compound	space group	system	method	remark	net magnetization [μB per atom]	experiment
L12 Fe₃Ga	Pm3̄m	-	DFT (PBEsol)	-	1.72	-
F₆Li₂NaNi	P2₁/c	-	PBE+U	-	0.30	-
manganese titanate-II	-	-	SCAN	-	0.00	-
RhCoCuNi	C2	-	DFT (r2SCAN)	-	0.94	-
Re2CoGa	Fm-3m	-	DFT (PBE)	-	0.29	-
Co₂FeMnNi₄	Pmm2	+1% (010) biaxial strain	rSCAN	-	1.59	-
CaCu5-type lanthanum pentanickel	P6/mmm	-	DFT (PBE)	-	0.24	-
KMn3F7	Imma	-	PBE+U	-	0.00	-
CuFePt₂	Pmmm	uniaxial [010] strain of -2%	DFT (PBE)	-	0.00	-
MgMnTe₂	R3m	-	DFT (PBEsol)	not the ground state	1.25	-
MnFe2Al	R-3m	-	WC	-	0.00	MnFe2Al (Fm-3m): saturation moment per atom = 0.395 μB (magnetization)
FeNiC2O6	R-3	-	DFT (PBE)	not the ground state	0.60	-
LiFeC2O6	R32	-0.75% uniaxial strain along [0001]	DFT (PBE)	-	0.50	-
iron indium sulfide	Fd3̄m	-	DFT (PBEsol)	-	0.57	-
As₂H₂Ni₂O₁₀Pb	C2/m	-	DFT (r2SCAN)	not the ground state	0.12	-
CoNiO₄Rb₃	Cmcm	-	DFT (r2SCAN)	-	0.22	-